Formula; Space group; System; Functional; Remark; Result; experimental value
hexagonal SnMoSe4; #187; -; rVV10; -; volume 23.9 Å³/atom; -
TiZrS4; P-6m2; -; PET-OMat-S (machine-learned potential); doubtful: it includes the strain energy of another functional's geometry; formation energy per atom -1.21 eV per atom; -
Ru5Cu2Al7; P4/mmm; -; DFT-PBEsol; -; volume 13.1 Å³/atom; -
MnBi2Te4; -; isolated sheet; DFT-r2SCAN; -; ionisation energy 4.93 eV; -
ZrPtGe; F-43m; -; LDA (VWN); -; hole effective mass (harmonic mean over directions) 0.385 m_0; -
cubic BaFeO3; #221; without spin polarization; DFT-r2SCAN; doubtful; DOS within ~0.4 eV of EF 1.083 states/eV per atom; -
orthorhombic Co3Pd; #44; -3% strain applied along the [100] axis; DFT-r2SCAN; -; "DOS within ~0.2 eV of EF 0.787 states/eV per atom; mean carrier speed at the Fermi energy 3.685 10⁵ m/s; spin polarization ratio near the Fermi energy -69.77 %; largest on-site spin moment 1.929 Bohr magnetons"; -
cubic LiPt2Ge; #225; -; rev-vdW-DF2; doubtful: the cell is unstable against strain in DFT; "C11 79.66 GPa; C12 187.4 GPa; C44 70.91 GPa"; -
tetragonal CuIn5Se8; #111; (001) plane strained biaxially by +1%; PET-OMAD-S (machine-learned potential); -; "elastic strain energy 0.704 meV per atom; average of the two in-plane principal stresses (tension taken as positive) 0.409 GPa"; -
trigonal ZnCdSe2; #156; (0001) plane strained biaxially by +2.4%; DFT-r2SCAN; -; electron effective mass 0.10 m_0; -
monoclinic In2GaAlS6; #8; -; DFT-PBEsol; -; formation energy per atom -0.68 eV per atom; -
Al3B3N4P2; P3m1; -; PBE+D3(BJ); -; "lattice parameter a 2.939 Å; average distance from each atom to its closest neighbor 1.804 Å"; -
cubic CoNiAl2; #225; -; DFT-PBE; -; total magnetic moment per atom 0.21 μ_B/atom; -
antifluorite rubidium sulfide; #225; (001) plane strained biaxially by -3%; DFT (LDA); -; volume 34.4 Å³/atom; unstrained Rb2S (Fm-3m): volume 37.31 Å³/atom (diffraction)
trigonal Na2PdC2; #164; (0001) plane strained biaxially by -1.2%; GLLB-SC; -; calculated lowest direct bandgap 2.327 eV; unstrained Na2PdC2 (P-3m1): smallest direct gap 2.09 eV (powder, diffuse reflectance)
CSi3; R3m; -; DFT-PBE; -; DOS within ~0.2 eV of EF 0.166 states/eV per atom; -
tetragonal LiBiPb2O6; #123; -; DFT (LDA); doubtful: it includes the strain energy of another functional's geometry; formation energy per atom -1.11 eV per atom; -
orthorhombic Ta3WN4; #44; -; LAK; -; DOS within ~0.2 eV of EF 0.267 states/eV per atom; -
rhombohedral yttrium orthoaluminate; #167; -; DFT-PBE; -; volume 10.4 Å³/atom; YAlO3 (P63/mmc): volume 12.34 Å³/atom (diffraction)
orthorhombic NbW2Si6; #69; +2% strain applied along the [001] axis; DFT-r2SCAN; -; DOS within ~0.2 eV of EF 0.254 states/eV per atom; -
yttrium hafnate pyrochlore; -; -1% strain applied along the [110] axis; PET-OMat-S (machine-learned potential); -; volume 13.1 Å³/atom; -
InS; Fm-3m; -; DFT-PBE; -; "DOS within ~0.2 eV of EF 0.511 states/eV per atom; mean carrier speed at the Fermi energy 7.466 10⁵ m/s; shear modulus (VRH average) 11.18 GPa; E_Hill 31.52 GPa; C11 65.06 GPa; C12 54.08 GPa"; -
rhombohedral MgSeO; #146; -; RPBE; -; electron effective mass 0.89 m_0; -
TiFeTe4; P2/m; -2% biaxial strain in the (100) plane; rVV10; -; volume 26.0 Å³/atom; -
orthorhombic La2BiSb3; #39; (001) plane strained biaxially by -3%; PET-MAD-S 1.6 (machine-learned potential); -; volume 30.2 Å³/atom; -
Hf3SnSe2S6; -; isolated sheet; r2SCAN+rVV10; -; calculated lowest direct bandgap 0.315 eV; -
rhombohedral silver tantalate; #167; -; vdW-DF; doubtful; hole effective mass (harmonic mean over directions) 2.503 m_0; -
rhombohedral lead titanate; #160; +1% strain applied along the [0001] axis; MACE-MPA-0 (machine-learned potential); -; "elastic strain energy 0.652 meV per atom; uniaxial stress (+ tensile, − compressive) 1.597 GPa"; -
tetragonal YLuGa2O6; #121; -; DFT-PBE; -; volume 11.1 Å³/atom; -
orthorhombic molybdenum iron boride; #26; -; DFT-PBE; -; volume 10.5 Å³/atom; Mo2FeB2 (P4/mbm): volume 10.60 Å³/atom (diffraction)
NiAs-type manganese selenide; #194; uniaxial strain ∥ [1-100]: +1%, transverse dimensions constant; DFT-PBE; doubtful: the gap is so narrow that the bands may be crossed or inverted; calculated band gap Eg 0.10 eV; unstrained MnSe (NaCl type, Fm-3m): band gap 2.5 eV
hexagonal ReSbBr; #187; -; DFT-r2SCAN; -; "DOS within ~0.2 eV of EF 0.717 states/eV per atom; spin polarization ratio near the Fermi energy 62.33 %; largest on-site spin moment 2.538 Bohr magnetons"; -